DFT results

[r²SCAN] InAu2ZnAl (P3m1, No. 156): c-axis resistivity scaling figure of merit (ρ0λ) = 14.21 10⁻¹⁶ Ω m²
[GGA-PBEsol] SrLaAg2Sb2 (P-3m1, No. 164): N(E) within ~0.2 eV of EF = 0.384 states/eV per atom, G_VRH = 30.76 GPa, Young's modulus E in the Hill approximation = 78.18 GPa, elastic stiffness coefficient c11 = 125.3 GPa, elastic stiffness coefficient c12 = 49.54 GPa, elastic stiffness coefficient c13 = 37.86 GPa
[r²SCAN] Ti2Nb4Ni5Ru (I4mm, No. 107): N(E) within ~0.4 eV of EF = 0.874 states/eV per atom, largest normal-mode wavenumber at the simulation cell's Brillouin-zone center = 344.5 1/cm
[AM05] CaGa2SiN4 (I-42m, No. 121), under 6 GPa: mean electronic dielectric constant ε∞ = 5.755, long-wavelength refractive index n∞ averaged over polarisation directions = 2.399, Δn (ne − no) = -0.055
[HSEsol] AlSb (P63/mmc, No. 194), biaxial ε∥ = +1%, (0001) plane: theoretical band gap = 0.00 eV; vs measured: unstrained AlSb (F-43m): band gap 1.6 eV
[GFN1-xTB (tight binding)] SnSi2Ge3 (P3m1, No. 156), biaxial ε∥ = -1.5%, (0001) plane: average volume per atom = 24.0 A^3/atom
[GGA-PBEsol] PdP2S6 (Pmna, No. 53): mean electronic dielectric constant ε∞ = 8.293, long-wavelength refractive index n∞ averaged over polarisation directions = 2.880
[r²SCAN] GaPSSe3 (P1, No. 1), biaxial ε∥ = +0.5%, (001) plane: min. optical phonon freq. at Γ (imag. as negative) = 60.07 1/cm, mean electronic dielectric constant ε∞ = 6.028, long-wavelength refractive index n∞ averaged over polarisation directions = 2.455
[SevenNet-0 (machine-learned potential)] Ta2NbV3AsP5 (Cm, No. 8): transverse acoustic velocity vT in polycrystalline form = 2.868 km s⁻¹, Debye temperature from elastic constants = 387.7 K
[HSE] BaBi2S3O3 (Cm, No. 8) (remark: doubtful: the cell and its end members may not have kept one structure): formation energy referenced to the P-31m phases of BaBi2O6 and BaBi2S6 = 1.429 meV per atom
[HSE] ScInNb2S8 (P2): E_form = -1.01 eV per atom
[GGA-PBEsol] W2PtIr (Amm2): E_form = -0.16 eV per atom
[MACE-MPA-0 (machine-learned potential)] TiPtNiZn (I-4m2, No. 119): G_VRH = 60.97 GPa, Young's modulus E in the Hill approximation = 164.2 GPa, elastic stiffness coefficient c11 = 224.2 GPa, elastic stiffness coefficient c12 = 141.0 GPa, elastic stiffness coefficient c13 = 162.2 GPa, elastic stiffness coefficient c33 = 235.0 GPa
[DD-r²SCANH] BaPb2Br5Cl (Cm): theoretical smallest valence-to-conduction band gap at the same k-point = 5.273 eV
[GGA-PBEsol] ordered GaAs0.8Sb0.2 (Imm2, No. 44) (remark: doubtful: the gap is so narrow that the bands may be crossed or inverted): theoretical smallest valence-to-conduction band gap at the same k-point = 0.043 eV
[optB88-vdW] CaScTaIr2 (I-4m2): theoretical band gap = 0.00 eV
[r²SCAN+SOC] Y3Au2In (P4/mmm, No. 123), biaxial ε∥ = -2%, (100) plane: N(E) within ~0.2 eV of EF = 0.562 states/eV per atom, strain energy per atom = 6.864 meV per atom, mean in-plane stress σ∥ (positive = tensile) = -2.187 GPa
[r²SCAN] Ca4Bi2O (I4/mmm, No. 139), under +4.5% shear between [100] and [001] (remark: doubtful: two programs disagree under PBEsol): mean electronic dielectric constant ε∞ = 8.739, long-wavelength refractive index n∞ averaged over polarisation directions = 2.956
[GGA-PBEsol] Cd5SSe3Te (Imm2, No. 44): average volume per atom = 28.5 A^3/atom
[r²SCAN] K3Na6As2P (Immm, No. 71), biaxially strained by +3% in the (010) plane, cell otherwise fixed: theoretical smallest valence-to-conduction band gap at the same k-point = 1.041 eV
[PET-OMat-S (machine-learned potential)] HfSi3CGe3 (R3m): min. optical phonon freq. at Γ (imag. as negative) = 54.46 1/cm
[GGA-PBEsol] InGaPSb (Pmm2): average volume per atom = 26.8 A^3/atom
[vdW-DF2] CdLa3O (Pm-3m): average volume per atom = 28.4 A^3/atom
[SevenNet-l3i5 (machine-learned potential)] Ti3ZnIn2 (P4/mmm, No. 123): largest normal-mode wavenumber at the simulation cell's Brillouin-zone center = 240.8 1/cm
[PET-MAD-S 1.6 (machine-learned potential)] Ga3PAsSb (P3m1, No. 156), constrained to the In3PAsSb lattice: min. optical phonon freq. at Γ (imag. as negative) = 36.31 1/cm
[GGA-PBEsol] NaLi2Zr3Rh3Sn3 (Imm2, No. 44): average volume per atom = 16.8 A^3/atom
[GGA-PBEsol] TiNb2RuN4 (Pmm2, No. 25): theoretical band gap = 0.00 eV
[MACE-MPA-0 (machine-learned potential)] SrZnO2 (P3121, No. 152): average volume per atom = 15.8 A^3/atom; vs measured: SrZnO2 (Pnma): volume 13.90 Å³/atom (diffraction)
[GGA-PBEsol] In2Ga3AlP6 (P-4m2, No. 115): electron effective mass = 0.12 m₀
[AM05] CsNa2Sb (Fm-3m): theoretical band gap = 0.73 eV
[GGA-PBEsol] Zr6Ti4ZnAg (I4/mmm, No. 139): min. optical phonon freq. at Γ (imag. as negative) = 76.80 1/cm
[SevenNet-l3i5 (machine-learned potential)] Sr4Y3Sc5O16 (Pm, No. 6): E_form = -3.32 eV per atom